DFT results

ScSb3STe5 (R3m, #160) by DFT (LDA) -> atomic volume 29.1 Å³ per atom
cadmium manganese selenide (CdMnSe2) (C2/m, #12), -1% biaxial strain in the (010) plane by DFT-PBEsol -> atomic volume 20.6 Å³ per atom
lead zinc telluride (PbZnTe2) (R-3m, #166) by DFT-PBEsol -> atomic volume 27.6 Å³ per atom
aluminum sulfide (Al2S3) (Cc, #9) by PET-OMAD-S+D3(BJ) (machine-learned potential) -> atomic volume 20.1 Å³ per atom
iridium silicide (IrSi2) (Fm-3m, #225), -1.2% uniaxial strain along [001] by optB88-vdW -> atomic volume 16.0 Å³ per atom
TaSbO5 (I4mm) by DFT-PBEsol -> atomic volume 18.5 Å³ per atom
strontium titanium tin oxide (Sr2TiSnO6) (P4/mmm, #123) by rigid-ion Morse (force field) -> atomic volume 12.8 Å³ per atom
hexagonal diamond Si, +3.6% biaxial strain in the (0001) plane by spline MEAM (force field) -> atomic volume 21.2 Å³ per atom; vs observed: unstrained Si (Fd-3m): volume = 20.02 Å³/atom (298 K, diffraction)
zinc-blende CdS (F-43m) by DFT-PBE -> atomic volume 26.1 Å³ per atom; vs observed: volume = 24.81 Å³/atom (diffraction)
YGa3O6 (R3), -1% biaxial strain in the (0001) plane by MACE-MPA-0 (machine-learned potential) -> atomic volume 11.0 Å³ per atom
Sn (Pm-3m, #221) by DFT (LDA) -> atomic volume 27.2 Å³ per atom; vs observed: Sn (I41/amd): volume = 27.06 Å³/atom (298 K, diffraction)
vanadium tantalum molybdenum sulfide (V2TaMoS8) (P-6m2, #187), +0.75% biaxial strain in the (0001) plane by PBE+D3(BJ) -> atomic volume 17.6 Å³ per atom
AlB3N4 (P-4m2), -1.5% biaxial strain in the (110) plane by SCAN -> atomic volume 6.8 Å³ per atom
rhombohedral Sb, -0.5% biaxial strain in the (0001) plane by DFT-PBE -> atomic volume 32.4 Å³ per atom; vs observed: unstrained Sb (R-3m): volume = 29.99 Å³/atom (78 K, diffraction)
SnGe (F-43m) by PET-MAD-S 1.6 (machine-learned potential) -> atomic volume 29.1 Å³ per atom
Li-Pt-Pd compound LiPt6Pd (P4/mmm, #123), -3% uniaxial strain along [001] by DFT-PBEsol -> atomic volume 14.3 Å³ per atom
calcium zinc chloride (CaZnCl4) (P2/m, #10) by rVV10 -> atomic volume 24.4 Å³ per atom
ordered Si0.5Ge0.5 (Cc, #9) by DFT-PBEsol -> atomic volume 21.4 Å³ per atom
NaNbO2S (P4/mmm) by PET-OMat-S (machine-learned potential) -> atomic volume 15.9 Å³ per atom
VPtSe2Te2 (P2/m, #10) by rev-vdW-DF2 -> atomic volume 23.6 Å³ per atom
Co2Ni2GeSi3 (Pm, #6) by DFT-PBE -> atomic volume 12.4 Å³ per atom
ordered W0.5Mo0.5O3 (P4/mmm, #123) by DFT-PBE -> atomic volume 13.9 Å³ per atom
Sr2RuSnO6 (I4/m), +1.5% uniaxial strain along [110] by DFT-PBEsol -> atomic volume 12.8 Å³ per atom
hafnium tungsten oxide (HfWO5) (Pmn21, #31), -1.5% uniaxial strain along [100] by SevenNet-0+D3(BJ) (machine-learned potential) -> atomic volume 14.4 Å³ per atom
tin scandium selenide (SnSc2Se4) (I-4m2, #119) by PET-MAD-S 1.6 (machine-learned potential) -> atomic volume 25.3 Å³ per atom
Fe-Co compound FeCo7 (Cmm2, #35), +1% uniaxial strain along [010] by MACE-MPA-0 (machine-learned potential) -> atomic volume 11.1 Å³ per atom
LiAgGa2 (P2/m) by DFT-r2SCAN -> atomic volume 16.0 Å³ per atom
Sn3Ge5 (P3m1) by PET-OMat-S (machine-learned potential) -> atomic volume 28.5 Å³ per atom
tetragonal rutile SnO2, -1.6% biaxial strain in the (001) plane by MACE-MPA-0 (machine-learned potential) -> atomic volume 12.3 Å³ per atom; vs observed: unstrained SnO2 (P42/mnm): volume = 11.92 Å³/atom (diffraction)
Sn2HfRuO6 (P4/mmm), at 4 GPa by DFT-PBEsol -> atomic volume 12.6 Å³ per atom
WIrO6 (P4/mmm), -1.2% uniaxial strain along [001] by PET-OMat-S (machine-learned potential) -> atomic volume 13.8 Å³ per atom
indium chromium oxide (InCrO3) (R3c, #161) by MACE-MPA-0 (machine-learned potential) -> atomic volume 11.5 Å³ per atom